Computed values

crystal  symmetry  system  theory  remark  CBM effective mass [m_0]  experimental value
BaSrTi₂O₆  Fm3̄m  -4.5% uniaxial strain along [111], other dimensions held  BLYP  -  0.54  -
W2Mo2SeTe7  P3m1  -  PW91  -  0.60  -
Cu₂InGaS₄  I4̄  -0.5% biaxial strain in the (001) plane  PBE  -  0.07  -
ordered GeSe₀.₅Te₀.₅  -  nanosheet, -2% uniaxial strain in its plane, at right angles to a shortest lattice vector  rev-vdW-DF2  -  0.16  -
Mg₃H₄O₅  P3̄m1  -  PBEsol+D3  -  0.42  -
YSc₂InN₄  I4̄m2  -  PBE  -  0.29  -
HgZnSSe  R3m  -  revPBE  doubtful: the gap is so narrow that the bands may be inverted  0.03  -
Ta₂O₅  Cmmm  -  LDA  doubtful  0.38  -
Cd₃HgZn₂Te₆  P3m1  at 4.5 GPa  PBEsol  -  0.05  -
Na₂H₂OSe  Pm  at 12 GPa  PBE+D3(BJ)  doubtful  0.29  -
Al₃PAs₂  I4̄m2  -  optB88-vdW  doubtful  0.36  -
Ga3LuO6  R3  -  PBEsol  -  0.25  -
SnWO₅  I4mm  -  vdW-DF-cx  -  0.95  -
Pb2TiSnO6  I4mm  +0.8% biaxial strain in the (001) plane  PBEsol  -  0.32  -
NaTa₃O₈  Pmmn  -2.4% uniaxial strain along [010]  PBEsol  -  1.07  -
YLuSi₂O₇  C2  -  vdW-DF2  -  0.51  -
LiMoP₂O₈  P2₁/c  -  PBE  doubtful: the gap is so narrow that the bands may be inverted  2.06  -
ZnInGaTe₄  C2  -3% biaxial strain in the (001) plane  LAK  -  0.24  -
K₅AgS₃  P6̄2m  -  LDA  -  0.28  -
BaSrZr₂O₆  P4/mmm  -3% biaxial strain in the (001) plane  LDA  -  0.46  -
Ag4HfSe2S2  P-421m  -  LDA  -  0.33  -
AlBN₂  Pmm2  at 6 GPa  rVV10  -  0.48  -
CsHgAs₃O₆  R3  -  r2SCAN  -  1.02  -
Sc3YIn2N6  C2/m  -  PBE  -  0.31  -
ordered Hf₀.₅Zr₀.₅S₂  P4̄m2  -  GLLB-SC  -  0.51  -
BiTeCl  P6₃mc  +0.75% uniaxial strain along [0001]  r2SCAN+D3(BJ)  -  0.21  BiTeCl (P63mc): electron mass = 0.191 m_e (doped, in the basal plane, Shubnikov-de Haas oscillations)
PF5  P63/mmc  +4.5% shear strain between [1-100] and [0001]  PBEsol+D3(BJ)  -  0.88  -
VSeTe  -  nanosheet, +3% uniaxial strain along a shortest lattice vector, other dimensions held  r2SCAN+rVV10  -  0.78  -
MgAl2H8  -  sheet  r2SCAN  -  0.40  -
ordered Mg₀.₃₇₅Zn₀.₆₂₅Se  Pm  -  PBE  -  0.13  -
Ba₂ZrTiO₆  Fm3̄m  -  r2SCAN  -  0.67  -
Sc2Al3B3N8  Pm  at 2 GPa  r2SCAN  -  1.49  -